Formula & Symmetry & System & experiment & Theory & Remark & Result \\
\hline
Ca3Ag2Zn & P4/mmm & (110) surface, 5.1 Å film & - & DFT-r2SCAN & - & surface energy σ 0.63 J/m^2 \\
Ca-Rh-In compound Ca$_2$RhIn$_8$ & P4/mmm & neutral $\mathrm{Rh_{In}}$ (site 3 of 3), 33 atoms per supercell & - & DFT-r2SCAN & - & average outward relaxation of the first-neighbor shell around the defect -0.117 angstrom; maximum change in position of a host atom 0.565 angstrom \\
Sr-Mg-Ir compound SrMg$_2$Ir$_2$ & - & slab cut parallel to the (100) plane, ~11 Å thick, indexed on the ordered crystal's axes, outermost Ir replaced by Co & - & DFT-r2SCAN & - & N(E) within ~0.2 eV of E$_F$ 0.520 states/eV per atom; near-E$_F$ spin polarization -13.67 %; maximum local spin moment 1.831 μB \\
cobalt gallium germanide CoGaGe & Pnma & - & - & AM05 & - & N(E) within ~0.4 eV of E$_F$ 0.589 states/eV per atom \\
LiLa2ReO6 & P21/c & - & - & DFT-HSE06 & - & formation energy per atom -2.70 eV atom⁻¹ \\
Sc$_4$STe$_5$ (100) surface & C2/m & film thickness 8.4 Å & - & MS-B86bl & - & N(E) within ~0.2 eV of E$_F$ 0.207 states/eV per atom \\
magnesium scandium oxide MgSc$_2$O & R3m & (11$\bar{2}$0) surface, film thickness 4.8 Å & - & DFT-r2SCAN & - & N(E) within ~0.2 eV of E$_F$ 1.171 states/eV per atom \\
strontium tin oxide Sr$_2$SnO$_4$ & Cmce & - & - & DFT (LDA) & doubtful & directional harmonic mean hole mass ⟨1/m$_h$*⟩⁻¹ 2.761 m_e \\
Co$_4$Hf$_2$SiGe$_3$ & Amm2 & - & - & DFT-PBEsol & doubtful: it relaxed to a cell whose proportions differ from the given one's by over 8% & N(E) within ~0.4 eV of E$_F$ 0.646 states/eV per atom; E$_{mix}$ (ref. Co$_2$HfSi$_2$ and Co$_2$HfGe$_2$, both I4/mmm) 0.122 meV/atom \\
marrite (AgPbAsS$_3$) & - & - & volume 22.90 Å³/atom (diffraction) & DFT-HSE06 & - & average volume per atom 24.1 A^3/atom \\
MgAg2MnO4 & P2/m & neutral Ag vacancy (site 1 of 2), 32-atom cell, from the pure elements & - & DFT-PBEsol & - & formation energy E$_f$ 1.60 eV \\
Ta-Pd compound TaPd & P4/mmm & (110) surface, film thickness 11.8 Å & - & DFT-PBEsol & - & vacuum work function 4.38 eV \\
BaCaCdPAs & Cmc21 & (100) surface, 8.7 Å film & - & DFT-PBEsol & - & electron affinity 2.95 eV \\
barium hafnium sulfide BaHfS$_3$ & Cmmm & $\mathrm{Nb_{Hf}}$, substituted fraction x = 1/6 & - & DFT-HSE06 & doubtful: it includes the strain energy of another functional's geometry & energy of substitution 2.34 eV \\
KNaLaNbO$_5$ (100) surface & P4/nmm & film thickness 8.6 Å & - & DFT-HSE06 & - & calculated bandgap energy 4.09 eV \\
Ta-W-Mo compound TaWMo$_2$ & Imm2 & - & - & DFT-r2SCAN & - & formation energy per atom -0.13 eV atom⁻¹ \\
Y-Pt-Au compound Y$_5$PtAu$_4$ & P4/mmm & (101) surface, film thickness 6.9 Å & - & DFT-PBEsol & - & vacuum work function 3.49 eV \\
Cu$_3$SbSe$_4$ & Pmn2$_1$ & $\mathrm{Bi_{Se}}$ (site 1 of 3), substituted fraction x = 1/16 & - & DFT-HSE06 & - & N(E) within ~0.4 eV of E$_F$ 0.245 states/eV per atom \\
Zr-Pd-Bi compound ZrPd$_{14}$Bi & P4/mmm & neutral $\mathrm{Bi_{Pd}}$ (site 2 of 5), 32 atoms per supercell & - & DFT-PBEsol & - & N(E) within ~0.4 eV of E$_F$ 0.852 states/eV per atom \\
Cd$_2$Zn$_4$STe$_5$ & P1 & neutral $\mathrm{S_{Te}}$ (site 4 of 5), 24 atoms per supercell & - & DFT-PBEsol & - & average outward relaxation of the first-neighbor shell around the defect -0.198 angstrom; maximum change in position of a host atom 0.229 angstrom \\
Ag-Sn compound Ag$_5$Sn & Cmmm & - & - & HSE12 & - & calculated bandgap energy 0.00 eV \\
Hf3VS4Se4 & Pm & P substituting for Se (site 3 of 4), 12.5% P & - & r²SCAN+D3(BJ) & - & N(E) within ~0.4 eV of E$_F$ 0.203 states/eV per atom; near-E$_F$ spin polarization 61.04 %; net spin magnetisation per cell 1.068 μB; maximum local spin moment 0.909 μB \\
BeMgGe2N4 & Ama2 & - & - & DFT-r2SCAN & - & effective mass of electrons 0.25 m_e \\
copper zinc oxide Cu$_2$ZnO$_4$ & C2/c & neutral $\mathrm{Zn_{Cu}}$, 28 atoms per supercell & - & TPSS & - & net spin magnetisation per cell 1 μB; maximum local spin moment 0.157 μB \\